DFT results

We ran PBEsol on a neutral Ag vacancy defect (VAg) (5-fold site) in Ca2Ag3AlSn4 in P-4m2 (30-atom cell) and found that its DOS within ~0.4 eV of EF is 0.279 states/eV per atom.
When the (101) surface of Ta5Mo4 in I4/mmm (12.1 Å film) is calculated with PBEsol, the DOS within ~0.2 eV of EF is 0.858 states/eV per atom.
When a Ge-on-Al substitution (GeAl) (next to 4 Rh and 4 Ru) in Ru2Rh3CoAl6 in Fmmm (1 in 12) is calculated with HSE06 (remark: doubtful), the DOS within ~0.4 eV of EF is 0.168 states/eV per atom.
We ran PBEsol on a Br-on-F substitution (BrF) (2-fold site) in FeAg3F7 in Cmmm (7.14% Br) (remark: not the ground state) and found that its DOS within ~0.4 eV of EF is 0.443 states/eV per atom, its DOS spin polarization near EF is 17.58 %, its M_tot per cell is 8.009 Bohr magnetons and its largest local magnetic moment (spin contribution) is 3.685 Bohr magnetons.
We ran r2SCAN on the (100) surface of MnCo5Zn2 in I4/mmm (10.0 Å film) and found that its magnetic moment is 1.48 Bohr magnetons per atom.
When Mg5In in Amm2 is calculated with TM, the DOS within ~0.2 eV of EF is 0.399 states/eV per atom.
We ran HSE06 on a neutral Nb-on-Ta antisite defect (NbTa) in TaNbSn in I4mm (27-atom cell) and found that its DOS within ~0.4 eV of EF is 0.347 states/eV per atom.
We ran vdW-DF2 on Sr3Mn2NiO9 in P-3m1 (remark: doubtful: it includes the strain energy of another functional's geometry) and found that its ΔE_mix vs. Pm-3m SrNiO3 and Pm-3m SrMnO3 is -3.525 meV/atom.
When a neutral Mo vacancy defect (VMo) in Ta2WMo in F-43m (32-atom cell) is calculated with PBEsol, the DOS within ~0.4 eV of EF is 0.793 states/eV per atom.
We ran HSE06 on the (001) surface of NaCdSbS3 in C2/c (16.5 Å film) and found that its theoretical bandgap is 2.89 eV.
We ran r2SCAN on a neutral Si-on-Pd antisite defect (SiPd) in ZrPdSi in Pnma (24-atom cell) and found that its theoretical highest occupied to lowest unoccupied eigenvalue gap is 0.000 eV.
When PdPtAuZn in I4/mmm is calculated with PET-OMat-S (machine-learned potential), the aggregate shear-wave velocity VS is 1.649 km s⁻¹ and the Debye characteristic temperature from elastic data is 222.0 K.
When the (110) surface of HfZr2NbN4 in P4/mmm (6.7 Å film) is calculated with PBEsol, the DOS within ~0.2 eV of EF is 0.459 states/eV per atom.
When the (100) surface of NaAg2AsO4 in I-42m (9.9 Å film) is calculated with r2SCAN+D3(BJ)-ATM, the γ_surf is 0.81 J m-2.
When a Sn-on-Al substitution (Sn(Al)) (site 2 of 2) in D022 VAl3 in I4/mmm (1 in 27) is calculated with mBEEF (remark: doubtful: the average over energy may be far from the value at the Fermi level itself, and can even change the other way), the DOS within ~0.4 eV of EF is 0.203 states/eV per atom.
We ran HSE06 on a neutral Zn vacancy in LaZnSbO in R-3m (32-atom cell, from the pure elements) (remark: doubtful: it includes the strain energy of another functional's geometry) and found that its E_form is 1.26 eV.
We ran AM05 on ZrNb4VIr2 in P-4m2 (remark: doubtful: it includes the strain energy of another functional's geometry) and found that its formation energy from the elements is -0.40 eV/atom.
When the (110) surface of Ag3Cu in P4/mmm (8.0 Å film) is calculated with HSE03, the WF is 4.00 eV.
When the (101) surface of V5WRu4 in P4/mmm (11.7 Å film) is calculated with PBEsol, the theoretical bandgap is 0.00 eV.
When a thin (100)-oriented layer of YbCu2Si2 (about 8 Å thick, with Pt for the outermost Cu) is calculated with HSE06, the WF is 4.31 eV.
When a neutral Ru-on-Co antisite defect (RuCo) (next to 8 Al, 3 Co and 3 Ni) in RuCo2Ni3Al6 in Pmm2 (24-atom cell) is calculated with r2SCAN, the DOS within ~0.4 eV of EF is 0.328 states/eV per atom and the DOS spin polarization near EF is 13.16 %.
We ran PBEsol on Co substituting for Ru in ScHfRuNi in F-43m (1 in 8) and found that its DOS within ~0.4 eV of EF is 0.681 states/eV per atom.
We ran HSE03 on the (11-20) surface of InGaAl3P5 in R3m (5.9 Å film) and found that its theoretical bandgap is 1.04 eV.
We ran r2SCAN on a neutral Mg vacancy defect (VMg) (site 1 of 2) in Mg7TiH16 in Fm-3m (24-atom cell, from the pure elements) and found that its E_form is 1.98 eV.
We ran PBEsol on the (100) surface of Ti3Co in Imm2 (7.1 Å film) and found that its mean nearest-neighbour distance is 2.363 Å, its slab thickness between the outermost nuclei is 5.643 Å and its minimum nearest-neighbour distance is 2.266 Å.
When the (100) surface of In3PAs2 in Imm2 (6.4 Å film) is calculated with r2SCAN, the theoretical bandgap is 0.80 eV. Experiment gives bulk In3PAs2 (alloy, F-43m) a band gap of 0.7 eV (0 K, transmission edge and photoluminescence).
We ran HSEsol on the (11-20) surface of AuInSb in P3m1 (8.1 Å film) and found that its theoretical bandgap is 0.00 eV.
When a neutral Rh vacancy defect (VRh) in PdRhSe3 in R-3 (30-atom cell, from the pure elements) is calculated with SOGGA11 (remark: doubtful: it includes the strain energy of another functional's geometry), the E_form is 2.15 eV.
When SrCo2PAs in I4mm is calculated with rMS-RPBEl (remark: doubtful: it includes the strain energy of another functional's geometry), the formation energy from the elements is -0.66 eV/atom.
We ran PET-OMat-S (machine-learned potential) on an Ag-on-Zn substitution (AgZn) in RuRhZnSn in F-43m (1 in 8) and found that its substitution energy E_sub is 1.26 eV.
We ran HSE06+D3 on a two-dimensional (2D) nanosheet of ZrGeSeTe3 in Cmc21 (2 layers) and found that its ionization potential (IP) is 5.11 eV.
When the (10-10) surface of GaAl2As3 in P63mc (3.5 Å film) is calculated with HSEsol, the E_vac − E_CBM is 3.14 eV.